Within HSE, triclinic C₁₄H₁₁ClN₂OS in #2 is found to have a theoretical band gap of 3.23 eV.
Within r²SCAN, monoclinic Ba₂O₁₀Te₃ in #12 is found to have a nearest neighbours (Te–O) of 1.84 Å and a nearest neighbours (Ba–O) of 2.73 Å.
trigonal FeNi₂Pd₆ in #147 was studied in r²SCAN, where its volume equals 13.9 Å³/atom.
monoclinic Pd₂Sb₂Sr in #11 was studied in r²SCAN, where its interband ε2 (0.5 eV) equals 87, its interband ε2 (0.75 eV) equals 44, its interband ε2 (1 eV) equals 31, its interband ε2 (1.25 eV) equals 21, its interband ε2 (1.5 eV) equals 13 and its interband ε2 (2 eV) equals 7.4.
Within r²SCAN, Cd2P3I in C2/c is found to have an energy above hull of 4 meV/atom, a cohesive energy of 2.59 eV/atom, a density of 5.07 g/cm³ and a formation energy with spin-orbit coupling of -0.326 eV/atom.
Within r²SCAN with spin–orbit coupling, tetragonal NaO₄PZn in #82 is found to have a valence spin splitting of 0.00 meV and a conduction spin splitting of 0.00 meV.
monoclinic PtScZn₃ in #11 was studied in r²SCAN, where its plasma frequency equals 3.19 eV, its rms Fermi velocity equals 5.33 ×10⁵ m/s, its resistivity times mean free path equals 29.6 ×10⁻¹⁶ Ω m², its lowest plasma frequency equals 2.56 eV, its highest plasma frequency equals 3.78 eV and its resistivity times mean free path along best axis equals 24.2 ×10⁻¹⁶ Ω m².
Within r²SCAN, tetragonal As₅HfY₄ in #87 is found to have a mean Bader charge (Y) of 1.79 e, a mean Bader charge (Hf) of 1.87 e and a mean Bader charge (As) of -1.80 e.
Cu3TaSe2S2 in Cmm2 was studied in r²SCAN shifted to the HSE06 gap, where its refractive index at long wavelengths equals 2.55, its electronic permittivity equals 6.49, its refractive index at 589 nm equals 2.74, its birefringence at long wavelengths equals 0.048, its birefringence at 589 nm equals 0.061 and its Abbe number equals 9.7.
Within r²SCAN+rVV10, In2BiSe in I41/amd is found to have a field gradient Vzz (In) of 10.2 ×10²¹ V/m², a field gradient's asymmetry (In) of 0.81, a quadrupole coupling size (In) of 190 MHz, a highest NQR line (In) of 29.9 MHz, a field gradient Vzz (Bi) of 4.43 ×10²¹ V/m² and a field gradient's asymmetry (Bi) of 0.00.
VTeS2 in P2/m was studied in r²SCAN+rVV10, where its resistivity times mean free path along worst axis equals 194 ×10⁻¹⁶ Ω m² and its spin polarisation of current equals -20 %.
Within r²SCAN, monoclinic Ge₃PdSc₂ in #8 is found to have a field gradient Vzz (Pd) of 4.61 ×10²¹ V/m², a field gradient's asymmetry (Pd) of 0.70, a quadrupole coupling size (Pd) of 73.5 MHz and a highest NQR line (Pd) of 20.4 MHz.
La2Ir5P3 in Ibam was studied in r²SCAN, where its unscreened plasma energy of free electrons equals 2.32 eV, its least unscreened plasma energy over polarisations equals 1.85 eV, its lowest plasmon equals 16.38 eV, its sunlight absorbed by an opaque piece equals 47 %, its daylight through a 10 nm film equals 27 % and its width of hyperbolic range equals 0.00 eV.
Within r²SCAN, La2CuAl6Si4 in R-3m is found to have a volume of 20.3 Å³/atom.
Within r²SCAN, tetragonal H₅RhSr₂ in #107 is found to have an electron mass (in the ab plane) of 0.83 m_e and an electron mass (along c) of 0.61 m_e.
Within r²SCAN+rVV10, Y2BrCl2 in C2/m is found to have an energy of formation of -2.09 eV/atom.
orthorhombic GaSrY in #63 was studied in r²SCAN, where its log moment slope with log volume equals 1.51 and its hydrostatic bulk modulus equals 25.8 GPa.
monoclinic CrS₄SnTl in #6 was studied in r²SCAN with spin–orbit coupling, where its magnetic anisotropy constant equals 0.018 MJ/m³ and its magnetic anisotropy energy equals 0.020 meV per magnetic atom.
monoclinic La₂Na₃PaSe₆ in #12 was studied in r²SCAN+rVV10, where its states at the Fermi level per eV per atom of its element (La 5d) equals 0.80, its states at the Fermi level per eV per atom of its element (La 4f) equals 0.085, its states at the Fermi level per eV per atom of its element (Pa 6d) equals 0.52, its states at the Fermi level per eV per atom of its element (Pa 5f) equals 2.64 and its states at the Fermi level per eV per atom of its element (Se 4p) equals 0.062.
cubic GaSm₃ in #221 was studied in r²SCAN, where its elastic constant (C11) equals 80.9 GPa, its elastic constant (C12) equals 33.5 GPa and its elastic constant (C44) equals 30.9 GPa.
orthorhombic Cu₄Si₂Sn₂Y₃ in #71 was studied in r²SCAN, where its electrons per atom (filled shells, Y 4d) equals 2.2, its band centre from the Fermi level (filled shells, Y 4d) equals -2.57 eV, its electrons per atom (filled shells, Cu 3d) equals 9.7, its band centre from the Fermi level (filled shells, Cu 3d) equals -3.39 eV, its electrons per atom (filled shells, Sn 5s) equals 1.4 and its band centre from the Fermi level (filled shells, Sn 5s) equals -7.91 eV.
alluaudite-type As₃Co₃H₂NaO₁₂ was studied in r²SCAN+U, where its electrons per atom (filled shells, As 4p) equals 1.2, its band centre from the valence band top (filled shells, As 4p) equals -5.67 eV, its electrons per atom (filled shells, O 2p) equals 5.1 and its band centre from the valence band top (filled shells, O 2p) equals -3.51 eV.
orthorhombic CuS₅Sr₂Ti in #36 was studied in r²SCAN, where its resistivity times mean free path along worst axis equals 284 ×10⁻¹⁶ Ω m².
monoclinic Bi₂FeO₆Ti in #6 was studied in r²SCAN+U, where its theoretical band gap equals 0.94 eV.
Within r²SCAN, trigonal Ag₄Li₃Zn₂ in #164 is found to have a mean Bader charge (Li) of 0.85 e, a mean Bader charge (Ag) of -0.64 e and a mean Bader charge (Zn) of -0.01 e.
Within r²SCAN, orthorhombic NSnZr₃ in #63 is found to have a plasma frequency of 3.39 eV, a rms Fermi velocity of 4.54 ×10⁵ m/s, a resistivity times mean free path of 20.1 ×10⁻¹⁶ Ω m², a lowest plasma frequency of 2.23 eV, a highest plasma frequency of 4.80 eV and a resistivity times mean free path along best axis of 10.4 ×10⁻¹⁶ Ω m².
Within r²SCAN, tetragonal Ba₂CsO₁₀Ta₃ in #123 is found to have a hole mass (in the ab plane) of 1.3 m_e.
Within HSE, trigonal Cl₆KMgRu in #149 is found to have a theoretical least direct gap of 2.18 eV.
trigonal K₃O₈P₂Sc in #147 was studied in r²SCAN, where its field gradient Vzz (P) equals -2.70 ×10²¹ V/m² and its field gradient's asymmetry (P) equals 0.22.
Within r²SCAN shifted to the HSE06 gap, sanguite (Cl₃CuK) in #14 is found to have a refractive index at long wavelengths of 1.79, an electronic permittivity of 3.21, a refractive index at 589 nm of 1.86, a birefringence at long wavelengths of 0.251, a birefringence at 589 nm of 0.329 and a Abbe number of 12. Measurements on it find a refractive index of 1.653 (at 589 nm, least principal value).
C8H2CdCl2O4 in P21/c was studied in r²SCAN+rVV10 shifted to the HSE06 gap, where its refractive index at 589 nm (at 16° from c) equals 1.64, its refractive index at 589 nm (along b) equals 1.99 and its refractive index at 589 nm (at 19° from a) equals 2.11.
orthorhombic AlIrO₄ in #65 was studied in r²SCAN, where its sunlight absorbed by an opaque piece equals 70 %, its daylight through a 10 nm film equals 60 %, its width of hyperbolic range equals 0.00 eV and its mean interband ε2 from 800 to 2500 nm equals 10.